DFT results

Within r²SCAN, CaTeO4 (Pbcn) is found to have an electron density of states mass of 0.57 m_e, an effective density of conduction states at 300 K of 1.1e+19 per cm³, a distance to the next conduction band of 0.57 eV, a hole mass of 5.1 m_e, a hole density of states mass of 6.0 m_e and an effective density of valence states at 300 K of 3.7e+20 per cm³. Within r²SCAN, Cu3Si (Cmmm) is found to have a field gradient Vzz (Si) of 1.95 ×10²¹ V/m² and a field gradient's asymmetry (Si) of 0.61. InPd2Mg2 (P4/mbm) was studied in r²SCAN, where its field gradient Vzz (Mg) equals 1.12 ×10²¹ V/m², its field gradient's asymmetry (Mg) equals 0.35, its quadrupole coupling size (Mg) equals 5.37 MHz, its highest NQR line (Mg) equals 1.57 MHz, its field gradient Vzz (Pd) equals 1.23 ×10²¹ V/m² and its field gradient's asymmetry (Pd) equals 0.45. C5H6N2O3 (P2_1/c) was studied in r2SCAN+rVV10, where its volume equals 9.0 Å³ per atom. Experimentally, it has a volume of 9.71 Å³/atom (120 K, diffraction).